Calculated properties

As measured, unstrained ZnO (P63mc) has a Debye temperature of 416 K. As measured, unstrained ZnO (zincite, P63mc) has a transverse speed of sound of 2.95 km/s.
Q: What does DFT-PBEsol give for ZnO [F-43m] (-2% uniaxial strain along [001])?
A: The polycrystalline transverse sound velocity is 2.584 km/s and the θD from the mean sound velocity is 382.0 K.

Task: estimate the PET-OMAD-S (machine-learned potential) result for Cu3In2GaO6 [C2/m].
Answer: polycrystalline transverse sound velocity 2.669 km/s and θD from the mean sound velocity 383.4 K

Q: What does DFT-PBEsol give for ordered HfNiSn0.5Ge0.5 [P-4m2]?
A: The polycrystalline transverse sound velocity is 2.852 km/s and the θD from the mean sound velocity is 365.1 K.

In experiments on PbTiO3 (P4mm), the Debye temperature is 337 K (polycrystal, calorimetric, specific heat).
Task: estimate the DFT-PBEsol result for tetragonal PbTiO3 [P4mm].
Answer: polycrystalline transverse sound velocity 2.418 km/s and θD from the mean sound velocity 343.9 K

Q: What does DFT-PBEsol give for CuAu-ordered GaP0.5As0.5 [P-4m2]?
A: The polycrystalline transverse sound velocity is 3.166 km/s and the θD from the mean sound velocity is 377.0 K.

Q: What does DFT-PBEsol give for α-BeSO4 (+1% biaxial strain in the (001) plane)?
A: The polycrystalline transverse sound velocity is 3.659 km/s and the θD from the mean sound velocity is 520.5 K.

Task: estimate the PET-OMAD-S (machine-learned potential) result for TaV3 [Fm-3m].
Answer: polycrystalline transverse sound velocity 1.040 km/s and θD from the mean sound velocity 146.2 K

Q: What does PET-OMAD-S (machine-learned potential) give for Ru3OsSi4 [Im-3m]?
A: The polycrystalline transverse sound velocity is 3.406 km/s and the θD from the mean sound velocity is 489.5 K.

Task: estimate the DFT-PBEsol result for B2NP [P3m1] (+5.4% shear strain between [11-20] and [1-100]).
Answer: polycrystalline transverse sound velocity 7.416 km/s and θD from the mean sound velocity 1183 K

Task: estimate the DFT-PBEsol result for ordered HgTe0.75S0.25 [P-43m].
Answer: polycrystalline transverse sound velocity 1.206 km/s and θD from the mean sound velocity 127.5 K

Q: What does DFT-PBEsol give for ordered MgTe0.25Se0.75 [Cm]?
A: The polycrystalline transverse sound velocity is 1.974 km/s and the θD from the mean sound velocity is 218.4 K.

Task: estimate the DFT-PBEsol result for Na2HgO2 [I4/mmm] (-3% biaxial strain in the (001) plane).
Answer: polycrystalline transverse sound velocity 2.036 km/s and θD from the mean sound velocity 276.8 K

Q: What does DFT-PBEsol give for GaBP2 [P3m1] (+2% biaxial strain in the (0001) plane)?
A: The polycrystalline transverse sound velocity is 4.564 km/s and the θD from the mean sound velocity is 593.5 K.

Task: estimate the PET-OMAD-S (machine-learned potential) result for ordered Si0.25Ge0.75O2 [Immm].
Answer: polycrystalline transverse sound velocity 4.942 km/s and θD from the mean sound velocity 785.1 K

Q: What does DFT-PBEsol give for NaYSe2 [R-3m] (-1.6% biaxial strain in the (0001) plane)?
A: The polycrystalline transverse sound velocity is 2.453 km/s and the θD from the mean sound velocity is 279.3 K.

Q: What does DFT-PBEsol give for ordered Mg2Sn0.25Si0.75 [Pm-3m]?
A: The polycrystalline transverse sound velocity is 3.959 km/s and the θD from the mean sound velocity is 463.7 K.

Task: estimate the PET-OMAD-S (machine-learned potential) result for Ba2SrHg3 [P-3m1].
Answer: polycrystalline transverse sound velocity 1.354 km/s and θD from the mean sound velocity 140.0 K

Task: estimate the DFT-PBEsol result for InBN2 [P-4m2] (-1% biaxial strain in the (001) plane).
Answer: polycrystalline transverse sound velocity 4.211 km/s and θD from the mean sound velocity 654.4 K

Task: estimate the PET-OMAD-S (machine-learned potential) result for BeAl2Rh3 [P-3m1].
Answer: polycrystalline transverse sound velocity 3.453 km/s and θD from the mean sound velocity 496.2 K

Q: What does DFT-PBEsol give for MgGeN2 [R-3m] (+0.8% uniaxial strain along [0001])?
A: The polycrystalline transverse sound velocity is 5.242 km/s and the θD from the mean sound velocity is 811.9 K.

Q: What does DFT-PBEsol give for ordered In0.5Al0.5N [P3m1] (+1.6% biaxial strain in the (0001) plane)?
A: The polycrystalline transverse sound velocity is 3.739 km/s and the θD from the mean sound velocity is 525.0 K.

Task: estimate the DFT-PBEsol result for B2AsN [P-4m2].
Answer: polycrystalline transverse sound velocity 6.015 km/s and θD from the mean sound velocity 931.4 K

Q: What does DFT-PBEsol give for alpha-MgH2 [P42/mnm] (+1% uniaxial strain along [110])?
A: The polycrystalline transverse sound velocity is 4.754 km/s and the θD from the mean sound velocity is 725.3 K.

Q: What does DFT-PBEsol give for TaTi3C4 [Pm-3m]?
A: The polycrystalline transverse sound velocity is 5.190 km/s and the θD from the mean sound velocity is 787.6 K.

Q: What does DFT-PBEsol give for GaAl2SbAs2 [I-4m2]?
A: The polycrystalline transverse sound velocity is 2.845 km/s and the θD from the mean sound velocity is 322.5 K.

Q: What does DFT-PBEsol give for Hf4C3N [Pm-3m]?
A: The polycrystalline transverse sound velocity is 3.957 km/s and the θD from the mean sound velocity is 567.8 K.

Q: What does PET-OMAD-S (machine-learned potential) give for ordered Na0.5Li1.5S [Pn-3m]?
A: The polycrystalline transverse sound velocity is 2.998 km/s and the θD from the mean sound velocity is 384.6 K.

Q: What does DFT-PBEsol give for InAl2P2As [P3m1]?
A: The polycrystalline transverse sound velocity is 3.224 km/s and the θD from the mean sound velocity is 376.9 K.

Measurements on TiO2 (phase not stated) find a transverse speed of sound of 5.15 km/s (isotropic average). Measurements on TiO2 (rutile, P42/mnm) find a Debye temperature of 760 K.
Q: What does DFT-PBEsol give for bronze-phase TiO2?
A: The polycrystalline transverse sound velocity is 4.144 km/s and the θD from the mean sound velocity is 608.9 K.